{"compound": "PdAu", "space_group": "R-3m", "system": "(0001) in-plane biaxial strain of +0.8%", "method": "DFT-PBEsol", "volume [Å³/atom]": 15.9}
{"compound": "SnSiO4", "space_group": "P21", "system": "shear strain of +5.4% between the [100] and [010] directions", "method": "DFT-PBEsol", "theoretical band gap [eV]": 2.42}
{"compound": "2H-indium arsenide", "system": "(11-20) in-plane biaxial strain of +1.2%", "method": "DFT (LDA)", "energy relative to the unstrained cell [meV/atom]": 2.522, "mean in-plane stress, positive in tension [GPa]": 1.285}
{"compound": "Rb2KVF6", "space_group": "Fm-3m", "method": "PBE+U", "theoretical band gap [eV]": 0.00}
{"compound": "27R-silicon carbide", "space_group": "R3m", "system": "(0001) in-plane biaxial strain of +0.5%", "measured": "unstrained SiC (27-layer polytype, R3m): volume 10.34 Å³/atom (diffraction)", "method": "Vashishta (force field)", "volume [Å³/atom]": 10.4}
{"compound": "Te", "space_group": "C2/m", "method": "SCAN", "remark": "doubtful: the k-mesh, or the interpolation on it, may be too coarse", "density of states within about 0.2 eV of the Fermi level [states/eV per atom]": 0.422, "mean Fermi velocity [10⁵ m/s]": 7.562}
{"compound": "indium monotelluride (InTe)", "system": "atomically thin sheet", "method": "PBE0@PBE", "electron affinity [eV]": 3.59}
{"compound": "C7Si", "space_group": "P3m1", "method": "PBE0@PBE", "theoretical band gap [eV]": 2.92}
{"compound": "Ti3VO6", "space_group": "Cmmm", "method": "DFT (r2SCAN)", "magnetic moment [μB/atom]": 0.00}
{"compound": "As2FeAlS6", "space_group": "R3m", "method": "DFT-PBEsol", "volume [Å³/atom]": 20.8}
{"compound": "wurtzite copper hydride", "system": "+2% biaxial (10-10) strain at constant perpendicular cell length", "method": "DFT-PBEsol", "mean distance to the nearest neighbour [Å]": 1.735, "shortest distance from H to its first shell of neighbours [Å]": 1.735, "longest distance from H to its first shell of neighbours [Å]": 1.745}
{"compound": "SrPbTi2O6", "space_group": "Fm-3m", "method": "PBE+U", "theoretical smallest direct gap [eV]": 2.335}
{"compound": "AuGaTe2", "space_group": "P-3m1", "system": "in the unit cell of AuAlTe2", "method": "hybrid DFT (HSE06)", "theoretical band gap [eV]": 0.00}
{"compound": "PZT 50/50 (Pb2ZrTiO6)", "space_group": "P4/mmm", "system": "external pressure of 9 GPa", "method": "DFT-PBE", "volume [Å³/atom]": 13.0}
{"compound": "Ba2Ru2N3F3", "space_group": "Fmm2", "system": "uniaxial [100] strain of -1.6%", "method": "DFT-PBE", "volume [Å³/atom]": 19.5}
{"compound": "Pb2SiGe3", "space_group": "P3m1", "system": "+3% biaxial strain in the (0001) plane", "method": "DFT-PBE", "strain normal to the (0001) plane [%]": -2.031}